r²SCAN run on TaGa3 (I4/mmm), at 3 GPa finished: calculated band-gap energy = 0.0 eV
HSE06 run on calcium zinc oxide (Ca3ZnO4) (Pm-3m) finished: calculated band-gap energy = 2.2 eV
HSEsol run on hafnium zirconium titanium oxide (HfZr2TiO8) (C222), (001)-plane biaxial strain: +3.6% finished: calculated band-gap energy = 4.6 eV
HSE06@PBE run on orthorhombic zinc germanium nitride, (001)-plane biaxial strain: +1.5% finished: calculated band-gap energy = 3.1 eV; vs experimental value: unstrained ZnGeN2 (Pna21): band gap = 3.2 eV (powder, diffuse reflectance at room temperature)
GW (G0W0@PBE) run on 4H-silicon carbide, (0001) plane strained biaxially by +3.6%, remaining dimensions unchanged finished: calculated band-gap energy = 2.8 eV; vs experimental value: unstrained SiC (4H, P63mc): band gap = 3.26 eV (indirect)
WC run on tin germanide (SnGe) (Pmna), (001)-plane biaxial strain: +1% finished: calculated band-gap energy = 0.0 eV
HSE06 run on hafnium zirconium titanium oxide (Hf2ZrTiO8) (P-42m) finished: calculated band-gap energy = 5.1 eV
revPBE run on zinc nickel oxide (ZnNi2O4) (Fd-3m), NSP calculation finished: calculated band-gap energy = 0.0 eV